DFT-r2SCAN gives NaLaHfPbO6 [F-43m, No. 216] a calculated density of 7.570 g cm⁻³, an average nearest-neighbor distance ⟨d_NN⟩ of 2.214 Å, an a-axis length of 8.266 Å and an avg. NN distance at the Pb site (6 neighbors) of 2.106 Å.

MACE-MPA-0 (machine-learned potential) predicts that ordered CoGe0.25Si0.75 [R3, No. 146] (+1.5% uniaxial strain along [0001], other dimensions held) (remark: without LO-TO splitting) has a highest optical phonon frequency at Γ of 393 1/cm.

SCAN predicts that Co2PtCuAl2 [P-4m2, No. 115] has a magnetic moment per atom of 0.65 Bohr magnetons per atom.

DFT (LDA) gives rock-salt ScN [Fm-3m] (+3% biaxial strain in the (111) plane) a minimum optical phonon frequency ω_min at the Γ point (imaginary modes negative) of 257.2 1/cm.

PBE+U gives MgNiV4O8 [Cc, No. 9] an a-axis length of 10.41 Å, a unit cell dimension b of 6.047 Å, a c-axis lattice parameter of 10.52 Å and a β (conventional cell) of 108.9 °.

revTPSS predicts that ordered CdSe0.25Te0.75 [P4/mmm, No. 123] has a mean density of states in a window of roughly ±0.2 eV centred on E_F of 0.312 states/eV per atom.

DFT (LDA) predicts that In4PN3 [P-43m, No. 215] (remark: doubtful) has a VRH shear modulus G of 38.26 GPa, an isotropic Young's modulus in the Voigt–Reuss–Hill (VRH) scheme of 103.0 GPa, a second-order elastic constant C11 of 143.6 GPa, a second-order elastic constant C12 of 96.02 GPa, a second-order elastic constant C44 of 52.58 GPa and a VRH Poisson's ratio of 0.346.

DFT-PBE gives FeNiB2 [Pmn21, No. 31] (-0.75% uniaxial strain along [100]) (remark: doubtful) a mean density of states in a window of roughly ±0.2 eV centred on E_F of 0.438 states/eV per atom.

DFT-r2SCAN predicts that Mg3Hf2O7 [Cmc21] (+4.5% biaxial strain in the (001) plane, other dimensions held) has an average nearest-neighbor distance ⟨d_NN⟩ of 2.076 Å, a minimum distance from Hf to its nearest neighbors of 2.072 Å and a maximum first-shell Hf–neighbour separation r_max of 2.163 Å.

DFT-r2SCAN gives Cu2HgCl4 [I-42m, No. 121] a heat of formation of -0.63 eV/atom.

PBEsol+D3(BJ) gives β-Si3N4 (remark: doubtful: it includes the strain energy of another functional's geometry) a heat of formation of -1.33 eV/atom. Measurements on Si3N4 (P63/m) find a formation enthalpy of -828 kJ/mol (powder, 298.15 K, fluorine combustion calorimetry).

PBE+D3 gives Al2B3N4P [Imm2, No. 44] a calculated electronic band gap of 0.98 eV.